CoC2N2S2 in C2/m, under 2 GPa pressure by PBE0 (remark: doubtful: the run may have ended in a false, metastable or unconverged electronic or spin state) => theoretical band gap 2.24 eV [measured: CoC2N2S2 (C2/m) at ambient pressure: band gap 3.2 eV (powder, diffuse reflectance)]
P-AlTi3C by HSE03 => theoretical band gap 0.00 eV
BaCuGe2 in R-3m by MS2 => theoretical band gap 0.00 eV
ZnCoBa2N in P4/mmm by DFT (PBEsol) => theoretical band gap 0.00 eV
NiRhSr in Imma, lattice fixed to that of CaRhNi by HISS => theoretical band gap 0.00 eV
TaNbSi3C5 in P3m1, at 3 GPa by r2SCAN+SOC => theoretical band gap 0.00 eV
Sn2Te3 in R-3m by optB88-vdW => theoretical band gap 0.00 eV
Te2As2Se in C2/m by HSE06+D3(BJ) => theoretical band gap 0.80 eV [measured: Te2As2Se (amorphous): optical gap 0.89 eV (optical absorption edge)]
CuIrMg4 in I422, under 2.5 GPa pressure by AM05 => theoretical band gap 0.00 eV
Sc5LaO9 in Cm, under uniaxial strain of -2.4% in the [010] direction by CAM-B3LYP+SOC => theoretical band gap 7.83 eV
AgInSn in Amm2 by HISS => theoretical band gap 0.00 eV
BaCaZnCd in F-43m by vdW-DF-cx => theoretical band gap 0.00 eV
ordered LiMg0.5Zn0.5As in P-4m2 by HSE06 hybrid DFT => theoretical band gap 1.81 eV
AlBAs2 in R3m, -3% uniaxial strain along [1-100], other dimensions held by HSE06 hybrid DFT => theoretical band gap 0.74 eV
MgCa5 in P-6m2 by HSEsol+SOC => theoretical band gap 0.00 eV
A15 V3Ga in Pm-3n, on the lattice of V3Al by DFT (PBEsol) => theoretical band gap 0.00 eV [measured: unstrained V3Ga (Pm-3n): band gap 0 eV (a metal, no gap)]